Ce3Ni2Sn7 (Cmmm): calculated and measured properties

Volume
- calculated, r²SCAN: 24.15 Å³/atom
- expt.: 23.71 Å³/atom (diffraction)